Computed values

| Formula | Space group | Method | Enthalpy of formation [eV atom⁻¹] | measured |
|---|---|---|---|---|
| HfIr2B2 | Cc | DFT-r2SCAN | -0.76 | - |
| orthorhombic HgSiO$_{3}$ | Pnma, No. 62 | DFT-r2SCAN | -1.90 | - |
| triclinic Li$_{4}$CaZnFe$_{4}$O$_{10}$ | P1, No. 1 | DFT-r2SCAN | -1.98 | - |
| monoclinic SrMgI$_{4}$ (strontium magnesium iodide) | P2/m, No. 10 | HSE06+D3 | -1.53 | - |
| rhombohedral CoFeS$_{2}$ (cobalt iron sulfide) | R3m, No. 160 | DFT-r2SCAN | -0.50 | - |
| orthorhombic KCuO$_{2}$ (potassium copper oxide) | Cmcm, No. 63 | r2SCAN+rVV10 | -1.18 | - |
| rhombohedral CuCr$_{3}$VS$_{6}$ (copper chromium vanadium sulfide) | R3, No. 146 | DFT-r2SCAN | -0.98 | - |
| tetragonal Hf$_{4}$N$_{5}$ (hafnium nitride) | I4/m, No. 87 | DFT-r2SCAN | -1.85 | - |
| RaBiCuS3 | P4/nmm | DFT-r2SCAN | -0.99 | - |
| tetragonal Co$_{3}$Ni intermetallic | P4/mmm, No. 123 | DFT-r2SCAN | 0.05 | - |
| triclinic Y$_{2}$Cu$_{2}$SeS$_{3}$ | P-1, No. 2 | DFT-r2SCAN | -1.56 | - |
| titanite-type CaAlTaO$_{5}$ | - | DFT-r2SCAN | -3.32 | - |
| trigonal BiTeI | P3m1, No. 156 | r2SCAN+rVV10 | -0.41 | formation enthalpy -82.58 kJ/mol, or -0.2853 eV/atom (298 K, EMF data of Aliev and Babanly 2008) |
| tetragonal I | P4$_{1}$2$_{1}$2, No. 92 | DFT-PBE | 0.00 | - |
| tetragonal NaNiPd$_{2}$O$_{4}$ (sodium nickel palladium oxide) | P4$_{2}$/mmc, No. 131 | DFT-r2SCAN | -1.00 | - |
| CuTa2O6 | Immm | DFT-PBE | -2.29 | - |
| hematite (Fe$_{2}$O$_{3}$) | - | r2SCAN+rVV10 | -1.74 | formation enthalpy -824.2 kJ/mol (α, 298 K) |
| Na2TiF6 | P-31c | DFT-r2SCAN | -3.45 | - |
| hexagonal GdPdCd intermetallic | P-62m, No. 189 | DFT-PBE | -0.69 | - |
| orthorhombic PtAuPb intermetallic | Cmcm, No. 63 | DFT-r2SCAN | -0.13 | - |
| Mg3Fe2O4(OH)4 | P-3m1 | r2SCAN+rVV10 | -1.93 | - |
| Ba2AsF | Fdd2 | r2SCAN+rVV10 | -2.29 | - |
| GdSiI | P-3m1 | r2SCAN+rVV10 | -1.16 | - |
| tetragonal SiAs$_{2}$S$_{5}$ | P-42$_{1}$m, No. 113 | r2SCAN+D4 | -0.35 | - |